Calculated properties

Q: What does r²SCAN+rVV10 give for Tl2Hg3SeS3 (Cc)?
A: The E_form is -0.31 eV per atom.

Task: estimate the r²SCAN+rVV10 result for Rb2Tl3InCr6O24 (Cm).
Answer: E_form -1.73 eV per atom

Q: What does r²SCAN+rVV10 give for Tl2SeO3 (C2/m)?
A: The E_form is -0.92 eV per atom.

Task: estimate the vdW-DF3-opt2 result for LuSeS (P4/nmm).
Answer: E_form -1.63 eV per atom

Task: estimate the r²SCAN+rVV10 result for Cs3LiAg2Te3 (Pmmn).
Answer: E_form -0.92 eV per atom

Q: What does r²SCAN+rVV10 give for MgCl2 (Pnnm)?
A: The E_form is -2.21 eV per atom.
In experiments on MgCl2 (R-3m), the formation enthalpy is -641.7 kJ/mol, or -2.217 eV/atom (298 K, reviewed thermochemical data).

Task: estimate the r²SCAN+rVV10 result for Tl4(I2)(IO3)2I2 (C2/m).
Answer: E_form -0.53 eV per atom

Task: estimate the r2SCAN meta-GGA result for LiTl2 (I4/mmm).
Answer: E_form -0.14 eV per atom